First-principles data

## Nb2MoAs6 (#21)
PET-OMAD-S (machine-learned potential) results
remark: doubtful: it relaxed to a cell whose proportions differ from the given one's by over 8%
cell volume per atom: 16.3 Å³ per atom

## CoPd (#221), using the CoNi cell parameters
WC results
magnetization M: 0.90 μ_B/atom
experiment: unstrained CoPd (Fm-3m): saturation moment per atom = 1.16 μB (extrapolated to 0 K and infinite field, magnetic induction)

## Sr2PtHg (#160)
DFT (PBEsol) results
cell volume per atom: 34.8 Å³ per atom

## Co4NiVS8 (R3m), +2% biaxial strain in the (0001) plane
DFT (r2SCAN) results
cell volume per atom: 15.4 Å³ per atom

## K2Li2HfS4 (#12), shear strain of +2.25% between the [010] and [001] directions
DFT (r2SCAN) results
total energy per atom referenced to zero strain: 0.540 meV atom⁻¹
shear stress: 0.359 GPa

## C9Cl5N (P-1)
PBEsol+D3(BJ) results
computed band gap: 2.55 eV

## Sc4RuCo (#97), at 4 GPa
rev-vdW-DF2 results
cell volume per atom: 18.1 Å³ per atom

## moganite (SiO2) (C2/c), -3% uniaxial strain along [100]
DFT (PBEsol) results
average electron effective mass: 0.50 mₑ
experiment: SiO2 (amorphous): electron mass = 0.5 m_e (film, tunnelling effective mass, thermally grown thin oxide, Fowler-Nordheim tunnelling)

## Ir2RhSe8 (#2)
rMS-RPBEl results
remark: doubtful: it includes the strain energy of another functional's geometry
E_form: -0.21 eV/atom

## TbCuC2 (Amm2)
DFT (PBEsol) results
magnetization M: 1.44 μ_B/atom

## 2H delafossite silver aluminium oxide, shear strain of +2.4% between the [11-20] and [1-100] directions
WC results
average electron effective mass: 0.49 mₑ

## vanadium(II) oxide (#119)
MACE-MPA-0 (machine-learned potential) results
remark: doubtful: it relaxed to a cell whose proportions differ from the given one's by over 8%
cell volume per atom: 12.4 Å³ per atom
experiment: VO (Fm-3m): volume = 8.57 Å³/atom (diffraction)